When Cd2FeHgTe4 [Pmm2, #25] is calculated with HSE06, the maximum distance from Hg to its first-shell neighbors is 2.838 Å.
When GePtSiZr2 [I4/m, #87] is calculated with PBEsol (remark: without LO-TO splitting), the highest optical phonon frequency at Γ is 389 cm-1.
When ReS4Se2V2 [P3m1, #156] is calculated with HISS, the net spin moment is 0.33 μ_B/atom.
We ran HSE06 on cobalt [Fm-3m, #225] (-3% uniaxial strain parallel to [001]) and found that its density of states N(E) averaged over approximately E_F ± 0.2 eV is 0.432 states/eV per atom, its spin polarization around the Fermi energy is -54.18 % and its largest single-site spin moment (m_max) is 1.983 μB. When Co (cubic close-packed (fcc), nanocrystalline, Fm-3m) is measured, the ordered moment is 1.8 μB (film, 21.6 nm, for Co, 300 K, SQUID magnetometry).
When AsCoPd [P4/nmm, #129] (cell parameters taken from CoCuAs) is calculated with HSE06, the calculated band gap is 0.00 eV.
We ran LDA on L12 FePt3 [Pm-3m] (+0.8% biaxial strain in the (001) plane) (remark: not the ground state) and found that its mean in-plane stress (negative in compression) is 2.517 GPa.
When Au3Co3CuIn3 [P3m1, #156] is calculated with r2SCAN, the calculated band gap is 0.00 eV.
We ran PBEsol on Ge3O8Zn2 [C2/m, #12] and found that its bulk elastic modulus is 161 GPa.
We ran r2SCAN on Fe3Ta2Ti [P4/mmm, #123] (remark: doubtful) and found that its heat of formation is -0.11 eV/atom.
We ran PBEsol on trirutile-type nickel tantalate and found that its optical absorption threshold at 10 per micron is 2.708 eV, its reflectance at 589 nm is 23.00 %, its index of refraction n for 589 nm light is 2.842, its optical extinction coefficient at a wavelength of 589 nm is 0.030, its index of refraction n for 193 nm light is 1.759 and its optical extinction coefficient at a wavelength of 193 nm is 1.463.
We ran HSE06 on CdHg4MgSe2Te4 [C2, #5] and found that its average Mg-site bond length (4 nearest neighbors) is 2.831 Å.
We ran MACE-MPA-0 (machine-learned potential) on CGaSc2Y [P4/mmm, #123] and found that its mean atomic volume is 19.5 Å³ per atom.
When Cr6Ge6Ta [P6/mmm, #191] is calculated with SOGGA, the heat of formation is -0.18 eV/atom.
We ran WC on CsBaP [F-43m] and found that its effective mass of electrons is 0.26 mₑ.
When hexagonal lanthanum oxide [P-3m1, #164] (under +3% shear between [1-100] and [0001]) is calculated with r2SCAN+SOC (remark: doubtful), the direction-averaged hole mass m_h (harmonic mean) is 1.626 mₑ.
We ran TPSS on As2Se2TiZr [C2/m, #12] and found that its density of states N(E) averaged over approximately E_F ± 0.4 eV is 0.226 states/eV per atom.
We ran PET-OMat-S (machine-learned potential) on magnesium germanium nitride [R-3m, #166] and found that its heat of formation is 0.05 eV/atom.
We ran DD-r2SCANH on CaMnO8STe [P3m1, #156] (cell parameters taken from CaMgTeSO8) and found that its largest single-site spin moment (m_max) is 4.614 μB.
When Ba2GeO6Sn [P4/mmm, #123] ((001)-plane biaxial strain: +2.4%) is calculated with PBEsol, the unit-cell parameter a is 4.135 Å, the c-axis length is 7.894 Å, the density is 6.916 g/cc, the average nearest-neighbor distance ⟨d_NN⟩ is 2.152 Å, the shortest Ba–X distance (X in the first shell) is 2.798 Å and the maximum distance from Ba to its first-shell neighbors is 2.924 Å.
We ran MACE-MPA-0 (machine-learned potential) on PPd5 [C2/m, #12] (remark: without LO-TO splitting) and found that its highest optical phonon frequency at Γ is 351 cm-1.
When AlGd3O [P-4m2, #115] (under 3 GPa) is calculated with HSE06, the calculated band gap is 0.00 eV.
We ran SevenNet-0 (machine-learned potential) on O8SrV3 [P2_1/m, #11] and found that its lowest Γ-point phonon frequency excluding acoustic modes (imaginary reported as negative) is -64.09 cm-1.
When AgAsIn2Se2 [I-4m2, #119] is calculated with MS2, the heat of formation is -0.31 eV/atom.
When Pd3Ag2Bi [Cmmm] is calculated with OFR2, the density of states N(E) averaged over approximately E_F ± 0.2 eV is 0.372 states/eV per atom.
When InIr7 [Fm-3m, #225] is calculated with HSE06, the mean atomic volume is 14.6 Å³ per atom.
We ran r2SCAN on Ga5Al2As3Sb4 [R3m] and found that its mean atomic volume is 26.5 Å³ per atom.
We ran B1WC on AuAgS4 [P2/c] (+1% biaxial strain in the (001) plane) and found that its calculated band gap is 1.33 eV.
We ran HSE06 on NbSe5V [P4/nmm, #129] and found that its calculated band gap is 0.00 eV.
When Cr2Pd3Pt3 [Fmmm] (spins ferromagnetic) is calculated with LDA, the net spin moment is 0.65 μ_B/atom.
When CoGa5Sc [P4/mmm, #123] is calculated with LDA, the heat of formation is -0.53 eV/atom.
We ran PBEsol on CdRb2SnTe4 [I-42m, #121] and found that its lowest Γ-point phonon frequency excluding acoustic modes (imaginary reported as negative) is 35.23 cm-1.
When As2BiCa4Mg2Sb [Cm, #8] (-0.5% uniaxial strain parallel to [001]) is calculated with r2SCAN, the direction-averaged hole mass m_h (harmonic mean) is 0.483 mₑ.